At the PBEsol level, the Ta-Ir-Ag compound Ta4IrAg3 (space group Pmmm) shows a bulk modulus of 205 GPa.
At the PBEsol level, TiTaFeNi (space group F-43m) shows a bulk modulus of 210 GPa.
According to SevenNet-0 (machine-learned potential), the Sm-Ir-Al compound SmIrAl6 (space group P4/mmm) (remark: not the ground state) has a bulk modulus of 94 GPa.
According to r2SCAN+rVV10, the chromium bromide CrBr2 (space group C2/m) has a bulk modulus of 20 GPa.
At the PET-OMat-S (machine-learned potential) level, Zr5Tl (space group P-62m) shows a bulk modulus of 89 GPa.
At the PBEsol level, the scandium yttrium sulfide Sc2YS (space group R-3m) shows a bulk modulus of 61 GPa.
According to MACE-MPA-0 (machine-learned potential), FeCo3Ni3 (space group P63/m) has a bulk modulus of 198 GPa.
At the r2SCAN level, the scandium platinum arsenide ScPt5As (space group P4/mmm) shows a bulk modulus of 208 GPa.
According to r2SCAN, the Mn-Co-Pd-Ni compound MnCo3Pd2Ni2 (space group P-4m2) has a bulk modulus of 181 GPa.
According to SevenNet-l3i5 (machine-learned potential), KAgGaBO4 (space group I-4) has a bulk modulus of 113 GPa.
According to r2SCAN+D3(BJ), ordered In0.5Ga0.5Te (space group P3m1) has a bulk modulus of 25 GPa.
At the PET-OMat-S (machine-learned potential) level, MoAs (space group P63/mmc) shows a bulk modulus of 170 GPa.
At the r2SCAN level, the titanium indium germanide Ti2InGe (space group P4/mmm) shows a bulk modulus of 115 GPa.
At the PBEsol level, Sc5FePd4 (space group P4/mmm) shows a bulk modulus of 126 GPa.
At the PBEsol level, the Mo-Ag compound Mo4Ag (space group I4/m) shows a bulk modulus of 235 GPa.
According to PBEsol+D3(BJ), the magnesium lithium tin sulfide MgLi2SnS4 (space group I-42m) has a bulk modulus of 44 GPa.
According to PET-OMat-S (machine-learned potential), Mg3Zn2S2Te3 (space group Imm2) has a bulk modulus of 44 GPa.
According to HSE06+D3, the tin titanium bromide SnTiBr6 (space group C2/m) (lattice fixed to that of SnZrBr6) has a bulk modulus of 10 GPa.
According to PET-OMat-S (machine-learned potential), the manganese tin selenide Mn2SnSe4 (space group I-42m) (lattice fixed to that of Mn2GeSe4) (remark: doubtful: it relaxed to a cell whose proportions differ from the given one's by over 8%) has a bulk modulus of 30 GPa.
At the PET-OMat-S (machine-learned potential) level, TaP (space group P-6m2) shows a bulk modulus of 197 GPa. In the lab, TaP (I41md) shows a bulk modulus of 225 GPa (synchrotron XRD in a diamond anvil cell).
At the SevenNet-0 (machine-learned potential) level, SrAg2SnS3Se (space group P21) shows a bulk modulus of 28 GPa.
According to r2SCAN, the Mg-Lu-Al compound Mg3Lu4Al (space group P4/mmm) has a bulk modulus of 53 GPa.
According to SevenNet-0 (machine-learned potential), NbSn3S5Se3 (space group Cm) has a bulk modulus of 27 GPa.
According to PBEsol, the Pd-Au-Ag-Sn compound Pd2AuAgSn4 (space group P-3m1) has a bulk modulus of 100 GPa.